DFT results

[optB86b-vdW] AlLaSn in P4/nmm: volume per atom = 26.6 Å³ per atom
[PBEsol] Ga2Al5P4Sb3 in R3m: volume per atom = 23.8 Å³ per atom
[r2SCAN+rVV10+SOC] pyrochlore lutetium titanate: volume per atom = 11.3 Å³ per atom
[PET-OMat-S (machine-learned potential)] AlBN₂ in P4̄m2: volume per atom = 8.2 Å³ per atom
[r2SCAN] In₂GaAlSb₃As in P1: volume per atom = 30.2 Å³ per atom
[LDA] Sc₂TeS in R3m: volume per atom = 19.7 Å³ per atom
[r2SCAN+rVV10] IrCo in Fddd: volume per atom = 12.5 Å³ per atom
[LDA] platinum(II) sulfide in P4₂/m, biaxial ε_∥ = +1.5%, (001) plane: volume per atom = 16.8 Å³ per atom [expt.: unstrained PtS (P42/mmc): volume = 18.36 Å³/atom (diffraction)]
[r2SCAN] TaNiSi in F-43m, +2% biaxial strain in the (001) plane: volume per atom = 15.2 Å³ per atom
[SOGGA] BaSrCa₂S₈ in P2: volume per atom = 24.3 Å³ per atom
[PET-OMAD-S (machine-learned potential)] Mg₂STe in P3m1, biaxial ε_∥ = +1.5%, (0001) plane: volume per atom = 27.9 Å³ per atom
[MACE-MPA-0 (machine-learned potential)] rock-salt PbSe in Fm-3m: volume per atom = 30.2 Å³ per atom [expt.: volume = 28.71 Å³/atom (diffraction)]
[PET-OMAD-S (machine-learned potential)] Ga₅AlAs₄Bi₂ in P3m1: volume per atom = 25.5 Å³ per atom
[optB88-vdW] Pt₂ZrTiS₄Se₄ in C2/m: volume per atom = 21.7 Å³ per atom
[PBEsol] CoPt₄Ni in P4/mmm, uniaxial [100] strain of +0.75%: volume per atom = 13.7 Å³ per atom
[r2SCAN] MgZnHfTiN4 in P2/m, +2.4% biaxial strain in the (001) plane: volume per atom = 10.9 Å³ per atom